Calculated properties

GaZn₂AgS₄ (Pmn2₁) (constrained to the AgCd₂GaS₄ lattice) was studied in r²SCAN, where its electron band mass equals 0.17 m_e.
Within GGA-PBEsol, TiPbO₂S (Pmm2) is found to have a reciprocal of the direction-averaged inverse hole effective mass of 0.239 m_e.
Within vdW-DF-cx, MgZnO2 (P4/mmm) (+3% biaxial strain in the (001) plane) is found to have a volume of 10 A^3/atom.
lithium zinc nitride (LiZnN) (F-43m) was studied in B3PW91, where its calculated direct gap E_g,dir equals 1.841 eV. As measured, LiZnN (F-43m) has a band gap of 1.98 eV (photoacoustic spectroscopy).
Within rev-vdW-DF2, MoPtS₄ (P2/m) is found to have a volume of 19 A^3/atom.
KYAu10 (P6/mmm) was studied in WC (remark: doubtful: it includes the strain energy of another functional's geometry), where its enthalpy of formation equals -0.3 eV per atom.
Within DFT-LDA, Fe3Co3S8 (R-3m) is found to have a total magnetic moment per atom of 0.3 μB/atom.
Within r²SCAN, Cd₂AsI (P-6m2) is found to have a calculated electronic band gap of 0.0 eV.